{"formula": "MnAu7In2Sb2", "sg": "I4/mmm", "xc": "PBEsol+DMFT", "remark": "not the ground state", "largest lasting moment of a d shell in the paramagnet [μB]": 3.889, "largest instantaneous moment of a d shell [μB]": 3.958}
{"formula": "ScFe3", "sg": "R-3m", "case": "Al at the Fe position (site 2 of 3), doped with 11.1% aluminum", "xc": "DFT-HSE06", "density of states within about 0.4 eV of the Fermi level [states/eV per atom]": 0.556, "spin polarisation near the Fermi level [%]": -40.24, "net spin moment of the cell [μB]": 18.2, "largest spin moment on one atom [μB]": 3.123}
{"formula": "MgLaZnIn2", "sg": "I-4m2", "case": "(100) surface, 4.5 Å film", "xc": "DFT-PBEsol", "work function [eV]": 3.7}
{"formula": "Ca4RuO6", "sg": "R-3c", "xc": "DFT-HSE06", "largest spin moment on one atom [μB]": 1.561}
{"formula": "Nb2W2Mo", "sg": "Fmm2", "case": "(110) surface, 5.2 Å film", "xc": "DFT-r2SCAN", "work function [eV]": 4.0}
{"formula": "Nb4Co5NiAl2", "sg": "Amm2", "xc": "MACE-MPA-0 (machine-learned potential)", "formation energy [eV per atom]": -0.3}
{"formula": "Y2MnGa3", "sg": "P63/mmc", "case": "(10-10) facet, 9.5 Å thick", "xc": "PBEsol+DMFT", "largest lasting moment of a d shell in the paramagnet [μB]": 3.271, "largest instantaneous moment of a d shell [μB]": 3.483}
{"formula": "PtAlIn3Ga", "sg": "I212121", "xc": "DFT-PBEsol", "calculated band gap [eV]": 0.0}
{"formula": "Pb8Te", "sg": "I4/mmm", "case": "(001) facet, 10.0 Å thick", "xc": "DFT-HSE06", "remark": "doubtful: it includes the strain energy of another functional's geometry", "surface energy [J/m²]": 0.3}
{"formula": "Ba2Pt3PdZn4", "sg": "P-4m2", "xc": "HSE12s", "density of states within about 0.4 eV of the Fermi level [states/eV per atom]": 0.276}
{"formula": "K4Cu2SbBi", "sg": "Amm2", "case": "Si at the Sb position, 1 of 4 replaced", "xc": "DFT-r2SCAN", "substitution energy [eV]": 2.1}
{"formula": "InRuCo2C", "sg": "Cmmm", "xc": "DFT-PBEsol", "net magnetic moment [μB per atom]": 0.2}
{"formula": "BiInSe3", "sg": "Pnma", "case": "(100) surface, 9.8 Å film", "xc": "DFT-HSE06", "ionization potential [eV]": 6.5}
{"formula": "NbCrS5", "sg": "P21/m", "case": "two-dimensional structure, 2 ML", "xc": "DFT-HSE06", "density of states within about 0.2 eV of the Fermi level [states/eV per atom]": 0.178, "spin polarisation near the Fermi level [%]": 43.38, "largest spin moment on one atom [μB]": 2.860}
{"formula": "Ta6Mo", "sg": "I4/mmm", "case": "Nb at the Ta position (site 2 of 3), 1 of 30 replaced", "xc": "DFT-r2SCAN", "substitution energy [eV]": 0.0}
{"formula": "Pd6Ag2Cu3", "sg": "R-3m", "case": "Pt at the Pd position (next to 6 Cu and 6 Pd), doped with 16.7% platinum", "xc": "DFT-r2SCAN", "lattice constant a [Å]": 2.759, "lattice constant c [Å]": 72.56, "mean distance from the doped site to its 12 nearest neighbours [Å]": 2.698, "change in volume per atom [%]": 0.186}
{"formula": "Pt2Co4NiIr3Al10", "sg": "Cm", "xc": "DFT-PBEsol", "net magnetic moment [μB per atom]": 0.1}
{"formula": "CrFe2Al", "sg": "P4/mmm", "xc": "rev-vdW-DF2", "density of states within about 0.2 eV of the Fermi level [states/eV per atom]": 1.157, "mean Fermi velocity [10⁵ m/s]": 1.923, "largest spin moment on one atom [μB]": 0.000}
{"formula": "HfZrW4O16", "sg": "C2/m", "xc": "r2SCAN+D3(BJ)", "remark": "doubtful: it includes the strain energy of another functional's geometry", "energy of mixing from ZrW2O8 and HfW2O8 in the C2/m structure [meV/atom]": 0.105}
{"formula": "Ca4AuGa3", "sg": "Pmm2", "case": "In at the Au position, 1 of 4 replaced", "xc": "DFT-HSE06", "substitution energy [eV]": 0.6}
{"formula": "Sr2Bi3", "sg": "Immm", "experimental value": "Sr2Bi3 (Pnna): volume 35.03 Å³/atom (diffraction)", "xc": "DFT-r2SCAN", "volume [Å³ per atom]": 36}
{"formula": "CaPdZn2Ge", "sg": "Imm2", "xc": "DFT-PBEsol", "formation energy [eV per atom]": -0.5}
{"formula": "TaSn2PtSe8", "sg": "Pm", "case": "two-dimensional structure, 2 ML", "xc": "SOGGA", "density of states within about 0.2 eV of the Fermi level [states/eV per atom]": 0.235}
{"formula": "Pt5S4Se5Te", "sg": "P3m1", "case": "neutral Se-on-S antisite defect (site 2 of 4), 45-site supercell", "xc": "rVV10", "density of states within about 0.4 eV of the Fermi level [states/eV per atom]": 0.325}